First-principles data

We ran SOGGA on Sc2SnSe4 (C2/m) and found that its computed energy band gap is 0.00 eV.
We ran PET-OMAD-S (machine-learned potential) on rhombohedral Hf₂Ta₃Pt (R3̄m) (remark: without LO-TO splitting) and found that its highest Γ-point phonon frequency is 239 cm-1.
When tetragonal Fe₆ZnSi (P4/mmm) (on the lattice of Fe6SnSi) is calculated with DFT-PBEsol, the net spin moment is 1.54 μB/atom.
We ran MACE-MPA-0 (machine-learned potential) on BaAs2Bi (C2/m) and found that its lowest optical-branch frequency at the BZ center (negative for an imaginary mode) is 23.08 cm-1.
We ran DFT (r2SCAN) on monoclinic Sr₂LuSbO₆ (C2/m) and found that its lowest optical-branch frequency at the BZ center (negative for an imaginary mode) is 66.94 cm-1, its average high-frequency dielectric constant is 3.762 and its long-wavelength index of refraction (isotropic average) is 1.940.
We ran DFT-PBEsol on orthorhombic TaPd (Pmma) and found that its calculated density is 15.09 g cm⁻³, its mean nearest-neighbour (NN) spacing is 2.773 angstrom, its unit-cell edge length a is 4.578 angstrom, its lattice parameter b is 2.773 angstrom, its lattice parameter c is 4.983 angstrom and its mean bond length between the Ta site and its 12 nearest neighbours is 2.824 angstrom.
When tetragonal scheelite BiVO4 (I41/a) (-1% uniaxial strain along [001]) is calculated with WC, the computed energy band gap is 2.05 eV.
When orthorhombic CaZr₂SeO₈ (Cmmm) is calculated with HISS, the V/N is 11.8 Å3/atom.
When orthorhombic Fr₄CuBr₃ (Cmmm) is calculated with BLYP+SOC, the V/N is 58.1 Å3/atom.
We ran rVV10 on triclinic Ga₂Si₄O₁₁ (P1̄) (remark: doubtful) and found that its hole effective mass (harmonic mean over directions) is 5.137 mₑ.
When cubic Ba₂SrWO₆ (Fm3̄m) (on the lattice of Ba2SrSeO6) is calculated with DFT-PBEsol, the ε(0) is 82.4.
Measurements on unstrained SiC (3C (zinc blende), F-43m) find a highest zone-centre phonon of 797.5 cm⁻¹ (292 K, FTIR reflectance). We ran MACE-MPA-0 (machine-learned potential) on 3C-SiC (F-43m) (+0.5% biaxial strain in the (111) plane) (remark: without LO-TO splitting) and found that its highest Γ-point phonon frequency is 742 cm-1.
We ran MACE-MPA-0 (machine-learned potential) on orthorhombic La₃Y₃Zn₃AlTl₂ (Imm2) (remark: without LO-TO splitting) and found that its highest Γ-point phonon frequency is 205 cm-1.
When rhombohedral CsInBr₂ (R3̄m) (+1.5% biaxial strain in the (0001) plane) is calculated with B1WC, the computed Eg (direct) is 3.736 eV, the strain energy Es is 0.541 meV per atom and the average of the two in-plane principal stresses (tension taken as positive) is 0.199 GPa.
When tetragonal Mg₅Ti₃ (I4/mmm) is calculated with hybrid DFT (HSE06), the DOS within ~0.2 eV of EF is 0.804 states/eV per atom.
We ran hybrid DFT (HSE06) on trigonal CsScCdF₆ (P312) (remark: without LO-TO splitting) and found that its highest Γ-point phonon frequency is 480 cm-1.